| crystal | symmetry | case | functional | remark | calculated band gap [eV] | expt. |
|---|---|---|---|---|---|---|
| BN | Fmm2 | 2D sheet, 3-layer stack | DFT-LDA | - | 3.69 | BN (hexagonal, P63/mmc): band gap = 5.9 eV (monolayer, 298 K, approximate value) |
| zincblende GaP | F-43m | - | HSE06@PBE | - | 2.24 | band gap = 2.26 eV (approximate) |
| Hf2Zr2NbC3N2 | Imm2 | - | r2SCAN meta-GGA | - | 0.00 | - |
| In2SbI | P6_3mc | 2D sheet, 1 ML | DFT-LDA | - | 0.85 | - |
| (11-20)-oriented NbZrN2 surface | P-6m2 | 9.1 Å thick film | DFT (PBE) | - | 0.00 | - |
| MgO | Fm-3m | (110) surface, 18.0 Å film | HSEsol | - | 3.52 | bulk MgO (rocksalt, Fm-3m): band gap = 7.5 eV (direct) |
| YAl2InN4 | P2/m | - | HSE06@PBE | - | 2.59 | - |
| Sn3GeS6Se2 | C2/m | - | DFT-LDA | - | 0.16 | - |
| (110)-oriented ordered Sr0.5Ca0.5 surface | P4/mmm | 8.6 Å thick film | HSE06 hybrid DFT | - | 0.00 | - |
| GeSi5C2 | R3m | (11-20) surface, 6.5 Å film | DFT (PBEsol) | doubtful: the gap is so narrow that the bands may be crossed or inverted | 0.03 | - |
| InGaPAs | Pm | (010) surface, 10.2 Å film | HSE06@PBE | - | 1.57 | - |
| MnBi2Te4 | R-3m | - | r2SCAN meta-GGA | - | 0.53 | band gap = 0.17 eV (single crystal, 30 K, infrared interband onset) |
| skippenite (Bi2Se2Te) | R-3m | - | PBE+D3(BJ) | - | 0.54 | Bi2Se2Te (alloy, R-3m): band gap = 0.25 eV (ARPES at 10-80 K) |
| Mg3AsSb | Pmm2 | - | DFT (PBE) | - | 0.40 | - |
| WMoSe4 | Cm | sheet, 2 layers | HSE06@PBE | - | 1.77 | Mo0.5W0.5Se2 (monolayer, P63/mmc): optical gap = 1.57 eV (monolayer, 300 K, photoluminescence) |
| (010)-oriented BiSb3S2Te4 surface | Cm | 8.3 Å thick film | DFT (PBE) | - | 1.09 | - |
| (001)-oriented rutile-type ZrO2 surface | P4_2/mnm | 4.8 Å thick film | HSE06@PBE | - | 4.36 | bulk ZrO2 (phase not stated): band gap = 5.6 eV |
| NbAsI | Cm | - | DFT (PBE) | - | 0.00 | - |
| (100)-oriented LaCuOSe surface | P4/nmm | 4.0 Å thick film | r2SCAN meta-GGA | - | 1.41 | bulk LaCuOSe (tetragonal, P4/nmm): band gap = 2.82 eV (direct) |
| (001)-oriented AuIn4 surface | Ccce | 12.8 Å thick film | DFT (PBEsol) | - | 0.00 | - |
| PdCd3 | - | (111)-oriented film, thickness ~7 Å, Al replacing the outermost Cd atoms | DFT (PBEsol) | - | 0.00 | - |
| Zn6SeSTe4 | C222 | - | DFT (PBEsol) | - | 0.86 | - |
| GaBAl2N4 | Pm | - | PW91 | - | 3.74 | - |
| (11-20)-oriented AlB2P3 surface | P3m1 | 3.4 Å thick film | HSEsol | - | 2.26 | - |